Simulation summary

MgRhSb [Pnma] / r²SCAN / cell volume per atom 19.4 Å^3/atom
Th3Au [P4/mmm] / r²SCAN / cell volume per atom 29.3 Å^3/atom
CaFeIrSi2 [I-4m2], spin-unpolarized / r²SCAN / cell volume per atom 16.0 Å^3/atom
La2Ru2Ag [I4/mmm] / PBE / cell volume per atom 24.9 Å^3/atom
sphalerite (ZnS) / r²SCAN / cell volume per atom 19.6 Å^3/atom; vs experimental value: volume 19.09 Å³/atom (diffraction)
HgTiTe2 [P63/mmc] / r²SCAN / cell volume per atom 30.1 Å^3/atom
Na4MgMo3O12 [Ia-3] / r²SCAN / cell volume per atom 13.5 Å^3/atom
Bi2Mg3Cl12 [P312] / r²SCAN+rVV10 / cell volume per atom 24.8 Å^3/atom
ordered Sn0.5Ge0.5S [P21/m] / rev-vdW-DF2 / cell volume per atom 22.9 Å^3/atom
ilmenite-type TlSbO3 / r²SCAN+rVV10 / cell volume per atom 17.2 Å^3/atom; vs experimental value: TlSbO3 (P6322): volume 17.40 Å³/atom (diffraction)
Bi2Ge3O9 [P63/m] / r²SCAN / cell volume per atom 15.0 Å^3/atom; vs experimental value: volume 14.86 Å³/atom (diffraction)
RbSiN2H [Pca21] / r²SCAN+rVV10 / cell volume per atom 12.6 Å^3/atom